Calculated properties

crystal, symmetry, case, functional, remark, result, observed
BaSrZr2O6, Imm2, -1% biaxial strain in the (010) plane, revPBE, doubtful: the result may have an error that comes from the set-up or the analysis, effective mass of electrons 0.63 m_e, -
Hf₆CN₅, P3̄m1, -, LDA, -, density of electronic states g(E) within roughly 0.4 eV on either side of the Fermi level 0.275 states/eV per atom, -
Al₄Sb₃P, P4̄3m, +1% uniaxial strain along [111], PBEsol, -, harmonic average of the effective mass of holes over crystal directions 0.189 m_e; energy relative to the unstrained structure 0.805 meV per atom; stress along the uniaxial loading direction (positive for tension) 0.994 GPa, -
TiNBr, -, 2D slab, r2SCAN, -, valence band maximum below the vacuum level 6.64 eV, -
aluminum nitride (AlN), P6̄m2, -, WC, -, ΔE relative to the WZ phase 765.1 meV per atom, -
Co-Cu compound CoCu, P6̄m2, "+1.6% biaxial strain in the (10-10) plane, other dimensions held", PBE, -, nearest-neighbor distance averaged over all atoms 2.504 angstrom; minimum first-shell coordination distance d_min of Cu 2.504 angstrom; maximum first-shell Cu–neighbour separation r_max 2.612 angstrom, -
gallium aluminum arsenide (Ga₃Al₅As₈), P3m1, P3m1 order with 38% unlike pairs, PBE, -, average volume per atom 23.6 Å^3/atom, -
LiIn₃As₂Se₂, P4̄m2, -, PBEsol, -, "elastic constant C13 32.26 GPa; elastic constant C33 48.89 GPa; elastic constant C44 23.18 GPa; Voigt-Reuss-Hill Poisson ratio ν_VRH 0.302; longitudinal sound speed in the polycrystalline material 3.650 km s⁻¹; speed of sound (shear waves, polycrystal) 1.945 km s⁻¹", -
PdTi austenite, -, -, MACE-MPA-0 (machine-learned potential), -, average volume per atom 16.2 Å^3/atom, volume 16.08 Å³/atom (diffraction)
Li₃AlAs₂Mo₂O₁₄, P1̄, +2.4% uniaxial strain along [001], PBE, -, energy relative to the unstrained structure 1.850 meV per atom; stress along the uniaxial loading direction (positive for tension) 2.387 GPa, -
vanadium tungsten nitride (VW₄N₅), P6̄m2, "-2.25% biaxial strain in the (0001) plane, other dimensions held", PET-OMAD-S (machine-learned potential), -, energy relative to the unstrained structure 25.43 meV per atom; mean in-plane stress σ∥ (positive = tensile) -19.63 GPa, -
rutile SnO₂, -, -, LDA, -, calculated band gap 1.13 eV, band gap 3.5 eV (rutile)
ZrMoN2, P-6m2, "+1% uniaxial strain along [1-100], other dimensions held", PBE, -, calculated band gap 0.00 eV, -
GeCrTe₃, -, "2D slab, +1.2% biaxial strain in its plane", TPSS, -, conduction band minimum below the vacuum level 4.57 eV, -
Ru-Ir compound Ru₃Ir, Pmm2, -, LDA, doubtful, Fermi velocity averaged over the Fermi surface 5.576 10⁵ m/s, -
tantalum molybdenum nitride (TaMoN), P3m1, -, LDA, -, E_form -0.87 eV/atom, -
Ni-Al compound NiAl₂, C2/m, "-2.25% biaxial strain in the (001) plane, other dimensions held", PBEsol, -, calculated band gap 0.00 eV, -
W₄SSe₇, P3m1, -1% uniaxial strain along [11-20], MACE-MPA-0+D3(BJ) (machine-learned potential), -, average volume per atom 20.2 Å^3/atom, -
CdPbAsCl, P3m1, on the lattice of CdPbPCl, rev-vdW-DF2, -, nearest-neighbor distance averaged over all atoms 2.846 angstrom; mean As-site bond distance (CN = 3) 2.478 angstrom, -
InBNSb, Pmm2, -, PET-MAD-S 1.6 (machine-learned potential), -, lowest zone-center optical phonon frequency (negative if imaginary) -73.79 cm⁻¹, -
ZnCd₃Se₂Te₂, P3m1, -, SevenNet-0 (machine-learned potential), -, bulk modulus B 40 GPa, -
Pd-Pt-Ni compound Pd₂PtNi₅, P4/mmm, -, LAK, -, calculated band gap 0.00 eV, -
SnGe₃Se₄, Pm, +1.5% biaxial strain in the (001) plane, rev-vdW-DF2, -, lattice parameter along the a axis 4.482 angstrom; unit-cell edge length b 4.023 angstrom; lattice parameter c 11.13 angstrom; ρ_calc 5.396 g/cc; nearest-neighbor distance averaged over all atoms 2.614 angstrom; minimum first-shell coordination distance d_min of Sn 2.794 angstrom, -
tin silicide (Sn₇Si₅), P3m1, -1% biaxial strain in the (0001) plane, PBEsol, doubtful, energy relative to the unstrained structure 1.803 meV per atom, -
indium gallium phosphide (InGa₄P₅), I4̄, -, PBE, -, calculated direct band gap 1.639 eV, -
tungsten molybdenum sulfide (WMo₂S₆), -, "2D slab, +1.2% biaxial strain in its plane", HSE06, -, calculated direct band gap 1.853 eV, -
Nb₅MoC₃N₃, P3m1, -, r2SCAN, -, lattice parameter along the a axis 3.013 angstrom; lattice parameter c 16.51 angstrom; ρ_calc 8.174 g/cc; nearest-neighbor distance averaged over all atoms 2.186 angstrom; minimum first-shell coordination distance d_min of Nb 2.162 angstrom; maximum first-shell Nb–neighbour separation r_max 2.312 angstrom, -
In2GaP3, Cm, -1.5% biaxial strain in the (001) plane, PET-OMAD-S (machine-learned potential), -, average volume per atom 23.1 Å^3/atom, -
AlPN₂, -, "2D slab, +0.8% biaxial strain in its plane", PBE, -, valence band maximum below the vacuum level 5.91 eV, -
ZrSi2GeO8, P-1, -, r2SCAN, -, calculated direct band gap 3.232 eV, -
MgCdZn₂Si₂O₈, C2, -, r2SCAN, doubtful, harmonic average of the effective mass of holes over crystal directions 2.797 m_e, -
PbSnO3, C2/m, -, PBEsol, -, harmonic average of the effective mass of holes over crystal directions 1.164 m_e, -